DFT results

We ran r2SCAN+D4 on monoclinic K3GdF6 (P2_1/c) and found that its unit-cell parameter a is 6.318 Å, its unit-cell edge length b is 6.601 Å, its c lattice constant is 10.815 Å and its lattice angle β is 123.96 °. As measured, K3GdF6 (P21/c) has a = 6.376, b = 6.592 Å (single crystal, single-crystal X-ray diffraction, on the paper's own axes).
We ran vdW-DF-cx on bismoclite (bismuthyl chloride) and found that its formation enthalpy is -1.4 eV per atom. Measurements on BiOCl (P4/nmm) find a formation enthalpy of -87.3 kcal/mol (298 K).
When orthorhombic antimony(III) selenide (Pnma) is calculated with revPBE+D3 (remark: without LO-TO splitting), the top zone-centre optical mode is 215 cm^-1. Measurements on it find a highest zone-centre phonon of 213.3 cm⁻¹ (orthorhombic Pbnm, single crystal, Raman spectroscopy).
When monoclinic CaSnSiO5 (C2/c) is calculated with PBE0, the calculated E_gap is 6.1 eV.
We ran B3LYP on L12 Cu3Au and found that its formation enthalpy is -0.1 eV per atom. Experiment gives it a formation enthalpy of -26.8 kJ/mol, or -0.0694 eV/atom (L12).
We ran HSE06+D3 on W18O49 (P2/m) and found that its unit-cell parameter a is 13.968 Å, its unit-cell edge length b is 3.759 Å, its c lattice constant is 17.606 Å and its lattice angle β is 110.54 °. In experiments on W18O49 (P2/m), a = 18.329, b = 3.784, c = 14.037 Å (polycrystal, powder X-ray diffraction, on the paper's own axes).
When rhombohedral AgBiP2Se6 (R-3) (structure relaxed with r2SCAN+rVV10) is calculated with G₀W₀@PBE, the calculated E_gap is 2.1 eV. Experiment gives it a band gap of 1.6 eV (an indirect gap, at 20 K, by optical transmission, on a thin flake).
We ran r2SCAN+D4 on witherite (barium carbonate) and found that its average volume per atom is 15 Å³/atom. When BaCO3 (Pnma) is measured, the volume is 15.23 Å³/atom (diffraction).
When B1 rubidium bromide is calculated with MS2, the formation enthalpy is -1.8 eV per atom. Experimentally, it has a formation enthalpy of -2.0448 eV/atom (298 K).
When 1T-TiSe2 (P-3m1) is calculated with PBE0 (remark: without LO-TO splitting), the top zone-centre optical mode is 325 cm^-1.
When cubic ZnCr2O4 (zinc chromite) (Fd-3m) is calculated with PBEsol (remark: of the electrons alone, at long wavelengths), the refractive index n is 2.53 and the refractive index anisotropy (Δn) is 0.000.
We ran PBE on orthorhombic Ba3Tb2P4S16 (Pbcn) and found that its average volume per atom is 26 Å³/atom. In experiments on Ba3Tb2P4S16 (Pbcn), the volume is 24.74 Å³/atom (293 K, diffraction).
When orthorhombic SiP (Cmc21) is calculated with BLYP (remark: it relaxed far from the starting structure), the average volume per atom is 36 Å³/atom. Experimentally, it has a volume of 20.64 Å³/atom (293 K, diffraction).
When akimotoite (MgSiO3) (R-3) is calculated with PBE0, the average volume per atom is 9 Å³/atom. When it is measured, the volume is 8.75 Å³/atom (diffraction).
When orthorhombic HgCdSBr (Cmmm) is calculated with PBE, the unit-cell parameter a is 9.767 Å, the unit-cell edge length b is 17.629 Å and the c lattice constant is 5.455 Å.
We ran r2SCANh on Fe3Si (Fm-3m) and found that its unit-cell parameter a is 5.650 Å. Experiment gives Fe3Si (Fm-3m) a = 5.655 Å (BiF3 type (D03)).
We ran PBEsol on Ni3TeO6 (R3) and found that its average volume per atom is 10 Å³/atom. Experimentally, Ni3TeO6 (R3) has a volume of 10.34 Å³/atom (diffraction).
When Ba6Ge25 (P4132) is calculated with r2SCAN+D4, the unit-cell parameter a is 14.604 Å. When Ba6Ge25 (P4132) is measured, a = 14.563 Å (298 K, XRD).
When BiTaO4 (Pnna) is calculated with r2SCANh, the static dielectric constant is 54. When BiTaO4 (phase not stated) is measured, the static permittivity is 43.5 (ceramic, at microwave frequency).
We ran PBE+D3 on stannite CZGSe (I-42m) and found that its average volume per atom is 22 Å³/atom. When it is measured, the volume is 21.73 Å³/atom (diffraction).
We ran PET-OMATPES (a learned potential that was trained on r2SCAN), at its own relaxed structure and not DFT's on orthorhombic tin(II) selenide (Pnma) and found that its formation enthalpy is -0.4 eV per atom. Experimentally, SnSe (Pnma) has a formation enthalpy of -94.1 kJ/mol (298 K).
When C15 CaAl2 is calculated with B3LYP, the formation enthalpy is -0.4 eV per atom. Experiment gives it a formation enthalpy of -100 kJ/mol.
We ran r2SCAN0 on cubic Ni2SiO4 (nickel(II) orthosilicate) (Fd-3m) and found that its Ni spin magnetic moment ms is 1.75 Bohr magnetons. In the lab, Ni2SiO4 (Pnma) shows an ordered moment of 2.08 μB (for Ni, the larger of two sites' moments, at 2 K, by neutron diffraction, on a powder).
We ran r2SCAN+D3 on alpha-Ta2C (P-3m1) and found that its formation enthalpy is -0.7 eV per atom. When Ta2C (P-3m1) is measured, the formation enthalpy is -208.4 kJ/mol (298.15 K).